DFT-r2SCAN run on BaLaAgSe3 (#63) finished: formation enthalpy = -1.9 eV atom⁻¹
r²SCAN+rVV10 run on RbKV2H6 (P-6m2) finished: volume per atom = 15 Å3/atom
rev-vdW-DF2 run on tetradymite-type Sb2Te2Se finished: formation enthalpy = -0.2 eV atom⁻¹
DFT-PBE run on PrFe2B6 (#51) finished: shear modulus μ = 163 GPa, Young's modulus = 386 GPa
r²SCAN+rVV10 run on GdScS3 (#62) finished: maximum atomic magnetic moment μ_max = 6.97 Bohr magnetons, μ0M = 0.00 T, E(lowest non-FM order) − E(FM) = -1 meV per magnetic atom
HSEsol run on KSb (#20) finished: formation enthalpy = -0.4 eV atom⁻¹ [measured: KSb (P21/c): formation enthalpy -82.42 kJ/mol, or -0.4271 eV/atom (298.15 K, National Bureau of Standards selected value)]
r²SCAN+U run on CoAs2O6 (#162) finished: calculated density = 5.66 g/cm³, decomposition energy (negative if stable) = -62 meV atom⁻¹
DFT-r2SCAN run on YMgGaSi2 (#156) finished: calculated density = 3.76 g/cm³, decomposition energy (negative if stable) = 98 meV atom⁻¹, cohesive energy per atom = 4.00 eV atom⁻¹, density of states at the Fermi energy = 0.15 per eV per atom
r²SCAN+rVV10 run on LiAg2VO4 (#112) finished: calculated density = 5.47 g/cm³, cohesive energy per atom = 4.68 eV atom⁻¹
DFT-r2SCAN run on SrVHO2 (#123) finished: formation enthalpy = -2.3 eV atom⁻¹
DFT-PBE run on EuGa2Te4 (#97) finished: formation enthalpy = -0.7 eV atom⁻¹
DFT-PBE run on Cu7Sn3S10 (#5) finished: volume per atom = 20 Å3/atom
r²SCAN+U run on BiNiReO6 (#149) finished: formation enthalpy = -1.6 eV atom⁻¹
r²SCAN+rVV10 run on Ba3Mn2O5Br (#123) finished: formation enthalpy = -2.6 eV atom⁻¹
r²SCAN+D4 run on AgBiOS (P4/nmm) finished: volume per atom = 18 Å3/atom
DFT-r2SCAN run on Cr4FeBe7 (#164) finished: net spin moment = 0.2 μ_B/atom